Simulation summary

| compound | symmetry | case | method | atomic volume [Å³ per atom] | measured |
|---|---|---|---|---|---|
| ZrSe2 | R-3m | at 2 GPa | r2SCAN+rVV10 | 25 | - |
| ZnSe (zinc(II) selenide) | - | - | DFT (LDA) | 22 | volume 22.76 Å³/atom (diffraction) |